DFT results

We ran HSE06 on Hg2 Mg1 Mn3 Te6 (C2, #5) (at the lattice parameters of MgCd$_{3}$Hg$_{2}$Te$_{6}$) and found that its largest local magnetic moment (spin contribution) is 4.548 μB.

When Li2CoCrO4 (C2/m) (+0.5% uniaxial strain along [001]) is calculated with HSE06, the largest local magnetic moment (spin contribution) is 2.819 μB.

We ran mBJ on Rb2MoOCl5 (I4mm) (+1% biaxial strain in the (110) plane) and found that its largest local magnetic moment (spin contribution) is 0.943 μB.

We ran r2SCAN on La6IrO12 (R-3) and found that its largest local magnetic moment (spin contribution) is 1.652 μB.

When Ba1 Mo1 O6 P1 (P$\bar{3}$1c, #163) (at the lattice parameters of BaMoAsO$_{6}$) is calculated with r2SCAN, the largest local magnetic moment (spin contribution) is 0.845 μB.

We ran BLYP on Fe2 S3 (C2/m, #12) (remark: doubtful: the result may owe much to the strain of another method's geometry) and found that its largest local magnetic moment (spin contribution) is 2.697 μB.

When GdInS2 (R-3m) is calculated with HSE06, the largest local magnetic moment (spin contribution) is 6.866 μB.

When Cd1 Mn1 Se2 (Cm, #8) is calculated with PBEsol, the largest local magnetic moment (spin contribution) is 4.141 μB.

When Br12 Os1 Se2 (C2/m, #12) is calculated with optB88-vdW, the largest local magnetic moment (spin contribution) is 1.161 μB.

We ran PBEsol on Al1 Cr1 Ni6 (P4/mmm, #123) (at the lattice parameters of CrNi$_{6}$Sn) (remark: doubtful: a control may not isolate what it is meant to, or may not be quite as described) and found that its largest local magnetic moment (spin contribution) is 1.605 μB.

When Mg1 Mn1 Mo2 O8 (P2, #3) (under biaxial strain of +1% in the (010) plane, other dimensions fixed) is calculated with mTASK, the largest local magnetic moment (spin contribution) is 4.633 μB.

We ran PBEsol on Cr1 F6 K1 (R$\bar{3}$, #148) (all spins aligned parallel) and found that its largest local magnetic moment (spin contribution) is 0.820 μB.

When C$_{10}$H$_{24}$N$_{2}$NiO$_{6}$ (C2, #5) (at 1 GPa) is calculated with HSE06, the largest local magnetic moment (spin contribution) is 1.739 μB.

Experiment gives unstrained TlMnF3 (Pm-3m) an ordered moment of 4.9 μB (for Mn, neutron powder diffraction). When perovskite TlMnF$_{3}$ (+1% [001] uniaxial strain) is calculated with LDA+U, the largest local magnetic moment (spin contribution) is 4.514 μB.

When S4 Se2 Sn2 V1 (Cm, #8) (ferromagnetic (010) planes stacked antiferromagnetically) is calculated with HSE06+D3(BJ), the largest local magnetic moment (spin contribution) is 1.180 μB.

We ran HSE06 on FeS6F2 (P-1) (spins alternating (010) planes) and found that its largest local magnetic moment (spin contribution) is 3.669 μB.